Computed values

DFT-PBEsol gives LiF (Fm-3m) (-0.8% uniaxial strain along [001]) (remark: without LO-TO splitting) a highest-frequency Γ mode without LO–TO splitting of 330 1/cm. In experiments on unstrained LiF (Fm-3m), the highest zone-centre phonon is 305.2 cm⁻¹.